Compound  Symmetry  Method  Volume per atom [Å^3/atom]  experiment
Al2CoNi  P2_1  MEAM (force field)  12  -
ilmenite cadmium metastannate  R-3  DFT-r2SCAN  13  -
GeHf2O8Si  C2  MACE-MPA-0 (machine-learned potential)  22  -
argutite (germanium(IV) oxide)  -  DFT-PBEsol  9  volume = 9.23 Å³/atom (diffraction)
CrO6W  P4cc  DFT-PBEsol  12  -
GeSn  Imm2  DFT-PBE  30  -
AlGaO3  R-3  PET-MAD-S 1.6 (machine-learned potential)  9  -
Na2Au  I4/mcm  PET-OMAD-S (machine-learned potential)  25  volume = 25.31 Å³/atom (diffraction)
Al3As4Ga  Pm  DFT-PBEsol  23  -
Cr2TaNbO8  Imm2  MACE-MPA-0 (machine-learned potential)  11  -
TaNb2Sb  Ama2  LAK  19  -
V3AsP2  Cmcm  optB88-vdW  14  -
VNb2N3  P-62m  PET-MAD-S 1.6 (machine-learned potential)  10  -
HfO6Sr2Zr  P4/mbm  MACE-MPA-0 (machine-learned potential)  14  -
GeNi4Si  Pmn2_1  DFT-r2SCAN  11  -
MoW2  C2/m  EAM (force field)  16  -
As4Ga5Sb  Imm2  PET-OMAD-S (machine-learned potential)  24  -
Bi2Te3 (dibismuth tritelluride)  R-3m  r2SCAN+rVV10  35  volume = 33.87 Å³/atom (diffraction)
InN2Sc  P4/mmm  DFT (LDA)  12  -
GeO4Ti  Cmmm  MACE-MPA-0+D3(BJ) (machine-learned potential)  10  -
2-manganese tetraphosphide  -  DFT-PBE  15  volume = 14.61 Å³/atom (diffraction)
RuSi2  Fm-3m  DFT-PBE  15  -
Ag2Li  P2/m  DFT (LDA)  15  -
NbRu2Ta  P2/m  DFT-PBEsol  15  -